Q: What does AM05 give for Bi1 Li2 O6 V1 in R3?
A: The average volume per atom is 11 Å³/atom.

Task: estimate the PBE result for Al5Ga3N8 in Cm.
Answer: average volume per atom 11 Å³/atom

Task: estimate the r²SCAN result for Rb2SiBrI5 in I4mm.
Answer: average volume per atom 40 Å³/atom

Q: What does MEAM (force field) give for Co1 Fe1 in Pm-3m?
A: The average volume per atom is 12 Å³/atom.
Measurements on it find a volume of 11.66 Å³/atom (diffraction).

Task: estimate the PBEsol result for Ge1 N8 Sn5 in Pm.
Answer: average volume per atom 16 Å³/atom

Q: What does SevenNet-0 (machine-learned potential) give for Ge1 Si1 Ti1 in C2/c?
A: The average volume per atom is 15 Å³/atom.

Q: What does PBE give for trigonal GST-124?
A: The average volume per atom is 30 Å³/atom.

Task: estimate the RPBE result for Re1 Sb4 in P-1.
Answer: average volume per atom 28 Å³/atom

Q: What does PET-OMAD-S (machine-learned potential) give for Cd1 Pb3 S2 Te2 in C2/m?
A: The average volume per atom is 28 Å³/atom.

Q: What does r²SCAN give for TiRuO3 in R3c?
A: The average volume per atom is 10 Å³/atom.

Q: What does PBE give for S1 Se5 Zn6 in Cm?
A: The average volume per atom is 23 Å³/atom.

Q: What does LDA give for AlBNP in P-6m2?
A: The average volume per atom is 14 Å³/atom.

Q: What does PBE+D3(BJ) give for Ga3 In3 S2 Se4 in Cm?
A: The average volume per atom is 26 Å³/atom.

Q: What does PBEsol give for Al1 Ga3 Sb4 in P3m1?
A: The average volume per atom is 29 Å³/atom.

Q: What does PBEsol give for Ge1 Hf1 Si1 Zr1 in Pmn21?
A: The average volume per atom is 18 Å³/atom.

Q: What does SevenNet-l3i5 (machine-learned potential) give for Co2 P1 Sb1 Zr2 in R3m?
A: The average volume per atom is 18 Å³/atom.

Q: What does PBE+D3(BJ) give for Hf2 Se6 V1 in C2/m?
A: The average volume per atom is 22 Å³/atom.

Task: estimate the PBEsol result for Al3 Ga1 Ge4 Sr4 in P-6m2.
Answer: average volume per atom 25 Å³/atom

Task: estimate the PBEsol+D3(BJ) result for Br1 Cl2 P3 Zn6 in P31m.
Answer: average volume per atom 22 Å³/atom

Q: What does PET-MAD-S 1.6 (machine-learned potential) give for Ga2 N1 P1 in P-4m2?
A: The average volume per atom is 15 Å³/atom.

Q: What does PBE give for rocksalt titanium monocarbide?
A: The average volume per atom is 10 Å³/atom.
As measured, it has a volume of 10.13 Å³/atom (diffraction).

Q: What does PBEsol give for As1 Cu1 Si1 Zr1 in P4/nmm?
A: The average volume per atom is 16 Å³/atom.

Q: What does Stillinger-Weber (force field) give for S4 Te1 Zn5 in I-4m2?
A: The average volume per atom is 22 Å³/atom.

Task: estimate the PBE result for B2 Co1 Fe1 in Pmn21.
Answer: average volume per atom 8 Å³/atom